tetragonal PtS (P4$_{2}$/m, No. 84); r2SCAN; volume per atom: 17.2 Å³/atom; vs experiment: PtS (P42/mmc): volume = 18.36 Å³/atom (diffraction)
θ-Al$_{2}$O$_{3}$ (C2/m, No. 12), Hf at the Al position adjacent to an Al vacancy; r2SCAN (remark: at or just beyond a band edge in HSE06); (2−/3−) charge transition level above the VBM: 5.82 eV
tetragonal ZnCN$_{2}$ (I$\bar{4}$2d, No. 122), native Zn interstitial; DD-RSH-CAM (remark: further charges may be stable); (2+/0) charge transition level above the VBM: 3.92 eV; (2+/0) charge transition level below the CBM: 2.38 eV
monoclinic BaSi$_{7}$N$_{10}$ (Pc, No. 7), Si vacancy, Wyckoff position 2a (0.42, 0.03, 0.34); r2SCAN with HSE06 band edges (remark: further charges may be stable); unpaired electron number in the q = +4 state: 0.00; unpaired electron number in the q = +3 state: 1; unpaired electron number in the q = +2 state: 0.00; unpaired electron number in the q = +1 state: 1; unpaired electron number in the q = -2 state: 2; unpaired electron number in the q = -3 state: 1
tetragonal Zn$_{2}$SrGe$_{2}$ (I4/mmm, No. 139), Ge–Zn antisite pair, charge: 0; r2SCAN; swap energy ΔE$_{swap}$ for two nearby atoms: 0.78 eV
orthorhombic Sn$_{2}$Ca$_{2}$S$_{5}$ (Cmc2$_{1}$, No. 36), (100)-oriented surface, top layer Sn2Ca2S5, then Sn2Ca2S5; r2SCAN+rVV10; energy of occupied surface states above the valence band maximum: 0.26 eV; bulk CBM minus lowest unoccupied surface-state energy: 0.22 eV; isotropic surface stress f (tensile positive): 0.5 N/m
tetragonal Rh$_{5}$Sc$_{3}$B$_{2}$ (P4/mbm, No. 127), (100)-oriented surface, top layer Rh, then B; r2SCAN; work function φ: 4.36 eV
rhombohedral TiAl$_{2}$MgO$_{6}$ (R3, No. 146), Li at the Mg position; HSE06 (remark: further charges may be stable); (0/−) charge transition level above the VBM: 0.80 eV; (0/−) charge transition level below the CBM: 4.44 eV
MAX-phase InZr$_{2}$N, (10$\bar{1}$1)-oriented surface, top layer a half-occupied layer of N, then In; r2SCAN; isotropic surface stress f (tensile positive): 0.8 N/m
ZnInGaO4 (R3m), Cr on Ga's site; DD-RSH-CAM; spectral width of the emission at T = 300 K (e⁻ capture, initial q = +1): 0.90 eV
tetragonal In$_{3}$Ru (P4$_{2}$/mnm, No. 136), (001)-oriented surface, top layer a half-occupied layer of In, then RuIn, from the bulk band edges; r2SCAN; electron affinity χ: 4.06 eV
orthorhombic CsCoCl$_{3}$·2H$_{2}$O (Pcca, No. 54), (001)-oriented surface, top layer 2 H, then 2 Cl; r2SCAN+U; surface energy per unit area: 0.15 J m-2